{"formula": "boron phosphide (BP)", "sg": "P6₃/mmc, hexagonal", "xc": "HSE06 hybrid DFT", "computed E_gap [eV]": 0.44, "measured": "BP (zinc blende, F-43m): band gap = 2.0 eV"}
{"formula": "chalcopyrite-type NaPN₂", "xc": "PET-OMat-S (machine-learned potential)", "E_form [eV/atom]": -0.71}
{"formula": "SnZnSe₂", "sg": "R3m, rhombohedral", "case": "2D sheet, layer count 3", "xc": "HSE03", "remark": "doubtful", "CBM depth below vacuum [eV]": 6.56}
{"formula": "Y2TaSbO8", "sg": "P2", "xc": "GGA-PBE", "E_form [eV/atom]": -2.82}
{"formula": "potassium hexachloropalladate(IV) (K₂PdCl₆)", "sg": "Fm3̄m, cubic", "case": "S_Cl, doped with 16.7% sulfur", "xc": "revPBE", "total magnetic moment per cell [μB]": 1, "largest local spin magnetic moment μ_spin [μB]": 0.519}
{"formula": "SrPbTiSnO₆", "sg": "F4̄3m, cubic", "xc": "GGA-PBE", "E_form [eV/atom]": -2.25}
{"formula": "Al₂InGaSe₄", "sg": "I222, orthorhombic", "xc": "PET-OMat-S (machine-learned potential)", "cell volume per atom [Å³/atom]": 25.3}
{"formula": "wurtzite GaAs", "sg": "P63mc", "xc": "GGA-PBEsol", "a-axis lattice constant [Å]": 4.011, "c lattice constant [Å]": 6.610, "measured": "a = 3.989, c = 6.564 Å (powder)"}
{"formula": "beta-K2SO4-type barium orthosilicate", "case": "La_Ba (20-fold site), 1 out of 8", "xc": "LAK", "computed largest spacing between adjacent energy levels near the Fermi level [eV]": 4.549, "computed HOMO-LUMO energy gap ΔEHL [eV]": 0.674}
{"formula": "SnPtS₂Se₂", "sg": "Pm, monoclinic", "case": "In_Sn, 1 out of 4", "xc": "PBE+D3(BJ)", "a-axis lattice constant [Å]": 5.172, "b [Å]": 3.749, "c lattice constant [Å]": 6.451, "⟨d⟩ from the doped site to its 6 NNs [Å]": 2.677, "volume change per atom [%]": -2.326}
{"formula": "FeCo₂Si", "sg": "Fm3̄m, cubic", "xc": "r2SCAN meta-GGA", "remark": "doubtful", "average DOS within approximately ±0.2 eV of the Fermi level [states/eV per atom]": 0.194, "spin polarization P close to the Fermi level [%]": 45.72}
{"formula": "MoCoSi(110)", "sg": "F4̄3m, cubic", "case": "film 7.8 angstroms in thickness", "xc": "RPBE", "valence band maximum below the vacuum level [eV]": 4.39}
{"formula": "Hf2SSe3", "sg": "P3m1", "case": "As substituting for S, 1 in 4", "xc": "PBE+D3(BJ)", "remark": "doubtful", "total magnetic moment per cell [μB]": 0.141, "largest local spin magnetic moment μ_spin [μB]": 0.014}
{"formula": "Zr3Al", "sg": "P63/mmc", "xc": "WC", "computed E_gap [eV]": 0.00, "measured": "Zr3Al (Pm-3m): band gap = 0 eV (a metal, no gap)"}
{"formula": "PdAuSn₈(010)", "sg": "C222, orthorhombic", "case": "film 11.6 angstroms in thickness", "xc": "GGA-PBE", "WF [eV]": 3.87}
{"formula": "Ge₃SSeTe(010)", "sg": "Cm, monoclinic", "case": "film 10.0 angstroms in thickness", "xc": "rev-vdW-DF2", "CBM depth below vacuum [eV]": 4.43}
{"formula": "hafnium germanate (HfGeO₄)", "sg": "Cmmm, orthorhombic", "case": "(100) facet, film 9.8 angstroms in thickness", "xc": "GGA-PBE", "valence band maximum below the vacuum level [eV]": 7.66}
{"formula": "beta-tin nitride(0001)", "case": "film 6.9 angstroms in thickness", "xc": "GGA-PBEsol", "valence band maximum below the vacuum level [eV]": 5.83, "measured": "Sn3N4 (Fd-3m): ionisation energy = 5.9 eV (film)"}
{"formula": "Ba₂HfZrO₆", "sg": "P4/mmm, tetragonal", "xc": "GGA-PBEsol", "remark": "doubtful", "direction-averaged hole mass mh (harmonic mean) [m_0]": 1.208}
{"formula": "InGaN₂(112̄0)", "sg": "R3̄m, rhombohedral", "case": "film 4.7 angstroms in thickness", "xc": "optB88-vdW", "remark": "doubtful", "WF [eV]": 4.88}
{"formula": "W₃MoSe₇Te", "sg": "Cm, monoclinic", "case": "neutral V_Se (site 5 of 7), 24-atom supercell", "xc": "rVV10", "average displacement of first-nearest-neighbor atoms away from the defect site [Å]": -0.087, "largest host-atom relaxation distance [Å]": 0.128}
{"formula": "AlBP2", "sg": "P-4m2", "xc": "r2SCAN meta-GGA", "cell volume per atom [Å³/atom]": 15.9}
{"formula": "Sc₃AlO₆", "sg": "R3, rhombohedral", "xc": "PBE+rVV10L", "remark": "doubtful: it includes the strain energy of another functional's geometry", "E_form [eV/atom]": -3.43}
{"formula": "Nb₃CN₂(112̄0)", "sg": "P6̄m2, hexagonal", "case": "film 4.5 angstroms in thickness", "xc": "r²SCAN+D3(BJ)", "remark": "doubtful: it includes the strain energy of another functional's geometry", "specific surface energy [J/m²]": 3.42}
{"formula": "cobalt disilicide (CoSi₂)", "case": "(111)-cut slab, approximately 9 Å thick, with Cu on the outermost Si sites", "xc": "GGA-PBEsol", "average DOS within approximately ±0.2 eV of the Fermi level [states/eV per atom]": 0.359}
{"formula": "BiSbTe₃", "sg": "P2/m, monoclinic", "xc": "PBE+D3(BJ)", "a-axis lattice constant [Å]": 7.506, "b [Å]": 4.325, "c lattice constant [Å]": 10.30, "crystallographic density Dx [g/cm3]": 7.308, "mean nearest-neighbour (NN) spacing [Å]": 3.053, "∠(a, c) of the conventional cell [deg]": 104.1}
{"formula": "Mg₂SeTe", "sg": "Pmn2₁, orthorhombic", "case": "neutral V_Mg (next to 1 Se and 3 Te), 32-atom supercell", "xc": "HSE06 hybrid DFT", "computed HOMO-LUMO energy gap ΔEHL [eV]": 1.377}
{"formula": "NaLi₃H₄", "sg": "Pm3̄m, cubic", "xc": "GGA-PBEsol", "E_form [eV/atom]": -0.33}
{"formula": "In₉AlGa₂Te₃Se₉", "sg": "P31m, trigonal", "xc": "PBE+D3(BJ)", "E_form [eV/atom]": -0.43}
{"formula": "hexagonal ditantalum nitride", "sg": "P3̄1m, trigonal", "case": "neutral Taᵢ, 27-atom supercell", "xc": "rSCAN", "average DOS within approximately ±0.4 eV of the Fermi level [states/eV per atom]": 0.419}
{"formula": "Li2VAlO4", "sg": "Pmmn", "xc": "GGA-PBEsol", "remark": "without LO-TO splitting", "maximum zone-center phonon frequency (no LO-TO splitting) [cm⁻¹]": 701}
{"formula": "ZrTi₃O₈", "sg": "Cmmm, orthorhombic", "case": "neutral Zr_Ti (site 1 of 2), relative to the pure elements, supercell of 24 atoms", "xc": "GGA-PBE", "remark": "doubtful: it includes the strain energy of another functional's geometry", "energy of formation [eV]": -0.55}